Simulation summary

Compound; Symmetry; System; Functional; Remark; Result; expt.
bismuth niobate (BiNbO4); #13; -; G0W0 with spin-orbit coupling; -; theoretical band gap 3.3 eV; BiNbO4 (phase not stated): band gap 2.6 eV
Th2CuAu3; #191; -; DFT (PBEsol); -; volume 21 Å³/atom; -
AgMgGaSe3; #8; -; r²SCAN+rVV10; -; energy of the cheapest swap of two unlike atoms 0.21 eV; -
W16Mo15Ru; #71; -; r2SCAN meta-GGA; -; formation energy 0.0 eV/atom; -
Ni2Pd5; #147; -; r2SCAN meta-GGA; -; formation energy 0.0 eV/atom; -
BeGa2N2; #156; -; r2SCAN meta-GGA; -; "density 5.36 g/cm³; energy above competing phases 264 meV/atom; cohesive energy 4.30 eV/atom"; -
VMo2N5; Cmcm; (023) surface; r²SCAN+rVV10; -; work function 5.2 eV; -
TaW7; #229; -; r²SCAN+rVV10; -; volume 16 Å³/atom; -
boron nitride (BN); #160; -; HSE06 hybrid DFT; -; theoretical band gap 7.0 eV; BN (hexagonal layered, P63/mmc): band gap 6.08 eV (two-photon excitation spectroscopy)
Be3AlN3; #194; point defect H(i); r2SCAN meta-GGA; -; change of the cell's net moment with one H atom added 1 μB; -
Bi4O5F2; #4; -; r2SCAN meta-GGA; -; theoretical band gap 3.3 eV; -
NaYBr4; P2/c; -; HSE06 hybrid DFT; -; theoretical least direct gap 5.18 eV; -
NaSr4Ir12B12; F222; neutral Sr vacancy; r2SCAN meta-GGA; -; change of the net moment by a vacancy 0.00 μB; -
Hf8Cd2Al2N5; #164; -; r2SCAN meta-GGA; -; "mean surface energy of the equilibrium shape 1.16 J/m²; share of the equilibrium shape on its main form of face 49 %; flatness of the equilibrium shape 1.93; elongation of the equilibrium shape 1; sphericity of the equilibrium shape 0.80; formation energy of a 5 nm particle -1.055 eV per atom"; -
lithium gallium selenide (LiGaSe2); #122; (102)-oriented surface; r²SCAN+rVV10; -; surface energy 0.6 J/m2; -
ordered BaTe0.5Se0.5; #166; -; r²SCAN+rVV10; -; net magnetic moment 0.0 μB/atom; -
CuGa3P2S2; #115; -; HSE06 hybrid DFT; -; theoretical band gap 1.9 eV; -
ordered In0.5Al1.5Te3; #1; -; r²SCAN+rVV10; -; net magnetic moment 0.0 μB/atom; -
Gd7HfV7SiO32; #23; -; HSE06 hybrid DFT; the magnetic order is undecided; net magnetic moment 0.1 μB/atom; -
LiGaO2; Pnma; (001) surface; r²SCAN+rVV10; -; surface energy 0.6 J/m2; -
Cs2GaTaSe4S; #5; -; r²SCANh; -; formation energy -1.2 eV/atom; -
Co3RuPd2; R3m; -; r2SCAN meta-GGA; -; volume 13 Å³/atom; -
AcCo2Si2; #129; -; r2SCAN meta-GGA; -; bulk modulus 91 GPa; -
RhAl; Pnma; -; r2SCAN meta-GGA; -; volume 14 Å³/atom; -